crystal & symmetry & case & method & result & experiment \\
\hline
Ruddlesden-Popper Sr$_3$Mn$_2$O$_7$ & - & - & r2SCAN & total magnetic moment per atom 0.00 μB per atom & - \\
Na$_3$SnSb$_3$ & Cm, no. 8 & - & r2SCAN+rVV10 & atomic volume 30.7 Å^3/atom & - \\
TiW17Se36 & P-6m2 & - & HSE06+D3 & formation enthalpy -0.65 eV/atom & - \\
Sr$_4$MnTi$_3$O$_{12}$ & Im$\bar{3}$m, no. 229 & neutral vacancy on the O sublattice & r2SCAN & change in net spin moment caused by a single vacancy 0.00 μ_B & - \\
wolframite-type scandium tantalate & P2/c, no. 13 & start: r²SCAN & G₀W₀@r2SCAN & lowest direct r2SCAN+G0W0 bandgap 6.32 eV; direct QP gap minus fundamental QP gap (G_0W_0 from r2SCAN) 0.00 eV & - \\
Ti3WC4 & I4/mmm & - & r2SCAN & modulus of rigidity 226 GPa; E-modulus 542 GPa & - \\
HgGa$_4$As$_4$S & I$\bar{4}$, no. 82 & - & r2SCAN & atomic volume 23.4 Å^3/atom & - \\
MnPtO4 & P21/c & - & r2SCAN & formation enthalpy -1.31 eV/atom & - \\
Rh$_4$Cu & R$\bar{3}$m, no. 166 & - & r2SCAN & formation enthalpy 0.03 eV/atom & - \\
Ag$_5$Au$_4$Zn$_2$ & C2/m, no. 12 & - & r2SCAN & total magnetic moment per atom 0.00 μB per atom & - \\
CsCu$_2$TaSe$_4$ & Ama2, no. 40 & - & derived from HSE06, and from the study of doping limits (r2SCAN+rVV10, against HSE06's band edges) & energy span from the hole-doping limit to the electron-doping limit 2.21 eV & - \\
Hf$_6$Zr$_3$O & Cmc2$_1$, no. 36 & (221)-oriented surface & r2SCAN & surface energy γ 2.01 J/m^2 & - \\
orthorhombic ZnSnN2 & Pna21 & - & r2SCAN & bulk modulus K 151 GPa & - \\
K2LiGaAs2 & Ibam & - & r2SCAN+rVV10 & formation enthalpy -0.72 eV/atom & - \\
LuRuB$_2$ & Pnma, no. 62 & - & PBEsol & formation enthalpy -0.69 eV/atom & - \\
Mo (molybdenum) & Im$\bar{3}$m, no. 229 & (110)-oriented surface & RPBE & E$_{ad}$ of H using RPBE -0.61 eV; E$_{ad}$ of S using RPBE -2.673 eV; difference in energy of adsorption (H minus S) at the GGA-RPBE level 2.07 eV & - \\
Lu$_{15}$InV$_{16}$O$_{64}$ & I$\bar{4}$m2, no. 119 & - & HSE06 & bandgap calculated with spin–orbit coupling (SOC) 4.49 eV & - \\
corundum-type rhodium(III) oxide & - & - & r2SCAN & modulus of rigidity 112 GPa; E-modulus 293 GPa & - \\
CuGe$_2$As$_3$ & Cc, no. 9 & - & PBEsol & modulus of rigidity 37 GPa; E-modulus 95 GPa & - \\
1T-tantalum diselenide & - & - & r2SCAN+rVV10 & atomic volume 22.2 Å^3/atom & TaSe2 (P63/mmc): volume 21.75 Å³/atom (diffraction) \\
Ag$_8$In$_8$NTe$_{15}$ & C2, no. 5 & - & r2SCAN & mass per unit volume 5.95 g/cc; ΔE vs. competing phases 76 meV atom⁻¹; cohesion energy 2.81 eV/atom; D(E$_F$) 0.30 per eV per atom & - \\
SrBi2O4 & C2/m & Pb on Bi's site & the study of a defect (r2SCAN+rVV10, along one configuration coordinate) & defect Huang-Rhys factor S 17.5; room-temperature spectral width of the acceptor emission 0.497 eV & - \\
Sc$_3$SiS$_2$ & Immm, no. 71 & (010)-oriented surface & r2SCAN & r2SCAN E$_{ads}$(NH$_3$, molecular) -0.95 eV & - \\
SmNb2N4 & Pnma & (111) surface & r2SCAN & surface energy γ 1.39 J/m^2 & - \\